## Ti₂Zr₂MoC₅ [R3m, #160]
MACE-MPA-0 (machine-learned potential) results
G_Hill: 164.3 GPa
E_Hill: 406.2 GPa
C11: 454.8 GPa
C12: 138.6 GPa
C13: 164.2 GPa
C33: 464.6 GPa

## CoCu₂ [Fm-3m, #225]
PET-OMat-S (machine-learned potential) results
G_Hill: 11.00 GPa
E_Hill: 31.92 GPa
C11: 116.9 GPa
C12: 102.8 GPa
C44: 14.81 GPa
Poisson's ratio (Voigt–Reuss–Hill average): 0.451

## MgCd6O7 [C2/m]
MACE-MPA-0 (machine-learned potential) results
G_Hill: 46.52 GPa
E_Hill: 124.0 GPa
Poisson's ratio (Voigt–Reuss–Hill average): 0.332
longitudinal wave velocity of the polycrystalline aggregate: 5.014 km s⁻¹
transverse acoustic velocity vT in polycrystalline form: 2.513 km s⁻¹
Debye temperature (elastic): 356.4 K

## TaNbN₂ [Imm2, #44]
PET-MAD-S 1.6 (machine-learned potential) results
G_Hill: 226.0 GPa
E_Hill: 539.0 GPa
Poisson's ratio (Voigt–Reuss–Hill average): 0.193
longitudinal wave velocity of the polycrystalline aggregate: 7.170 km s⁻¹
transverse acoustic velocity vT in polycrystalline form: 4.423 km s⁻¹
Debye temperature (elastic): 656.2 K

## W2IrPt [Pmm2]
MACE-MPA-0 (machine-learned potential) results
G_Hill: 160.9 GPa
E_Hill: 418.3 GPa
Poisson's ratio (Voigt–Reuss–Hill average): 0.300
longitudinal wave velocity of the polycrystalline aggregate: 5.228 km s⁻¹
transverse acoustic velocity vT in polycrystalline form: 2.795 km s⁻¹
Debye temperature (elastic): 375.1 K

## CsKMgSe2 [P-4m2]
PBEsol results
G_Hill: 8.83 GPa
E_Hill: 23.74 GPa
C11: 34.68 GPa
C12: 22.23 GPa
C13: 17.37 GPa

## InGa₂SbAs₂ [P3m1, #156]
PET-OMAD-S (machine-learned potential) results
G_Hill: 27.72 GPa
E_Hill: 70.93 GPa
C11: 96.02 GPa
C12: 34.97 GPa
C13: 28.31 GPa
C33: 107.1 GPa

## strontium aluminum niobate (Sr₂AlNbO₆) [P4/mmm, #123]
MACE-MPA-0 (machine-learned potential) results
G_Hill: 97.29 GPa
E_Hill: 242.2 GPa
C11: 316.9 GPa
C12: 94.00 GPa
C13: 95.06 GPa
C33: 235.2 GPa

## Mo₂Ag₂Cu [I4mm, #107]
EAM (force field) results
remark: doubtful: it relaxed to a cell whose proportions differ from the given one's by over 8%
G_Hill: 36.57 GPa
E_Hill: 99.76 GPa
C11: 192.1 GPa
C12: 72.87 GPa
C13: 107.7 GPa
C33: 140.9 GPa

## CoPtAl₂ [P4/mmm, #123]
MACE-MPA-0 (machine-learned potential) results
G_Hill: 68.84 GPa
E_Hill: 184.8 GPa
C11: 299.4 GPa
C12: 115.1 GPa
C13: 175.9 GPa
C33: 225.9 GPa

## KBiTe₂ [R-3m, #166], fixed TlBiTe₂ cell
PW91 results
G_Hill: 15.70 GPa
E_Hill: 40.41 GPa
C11: 56.39 GPa
C12: 17.12 GPa
C13: 24.19 GPa

## MnFe2Ni [P4mm]
PET-OMat-S (machine-learned potential) results
G_Hill: 91.52 GPa
E_Hill: 204.2 GPa
C11: 267.1 GPa
C12: -39.06 GPa
C13: 52.87 GPa
C33: 135.0 GPa

## D022 VAl3 [I4/mmm]
MACE-MPA-0 (machine-learned potential) results
G_Hill: 80.29 GPa
E_Hill: 197.4 GPa
C11: 177.7 GPa
C12: 124.7 GPa
C13: 55.52 GPa
C33: 267.7 GPa

## C40 VSi2 [P6422]
MACE-MPA-0 (machine-learned potential) results
G_Hill: 148.8 GPa
E_Hill: 365.7 GPa
relative total energy (P6222 phase taken as zero): 0.00 meV atom⁻¹
Poisson's ratio (Voigt–Reuss–Hill average): 0.229
longitudinal wave velocity of the polycrystalline aggregate: 9.492 km s⁻¹
transverse acoustic velocity vT in polycrystalline form: 5.629 km s⁻¹
observed: shear modulus = 147.9 GPa (single crystal, Hill average of measured single-crystal elastic constants), Young's modulus = 342.6 GPa (single crystal, Hill average of measured single-crystal elastic constants), Poisson's ratio = 0.158 (single crystal, Hill average of measured single-crystal elastic constants), longitudinal speed of sound = 8.757 km/s (ultrasonic), transverse speed of sound = 5.54 km/s (by ultrasonic measurement)

## Hg₆S₅Se [P-4m2, #115]
PBEsol results
remark: doubtful
G_Hill: 14.38 GPa
E_Hill: 39.89 GPa
C11: 84.70 GPa
C12: 38.30 GPa
C13: 53.43 GPa
C33: 68.61 GPa

## tellurium-I
PBE results
G_Hill: 15.55 GPa
E_Hill: 37.01 GPa
C11: 28.19 GPa
C12: 5.31 GPa
C13: 19.12 GPa
observed: shear modulus = 16 GPa (trigonal), Young's modulus = 41 GPa, C11 = 32.57 GPa (trigonal, single crystal, 298 K), C12 = 8.6 GPa (trigonal, single crystal, constant electric field), C13 = 25 GPa (trigonal, adiabatic)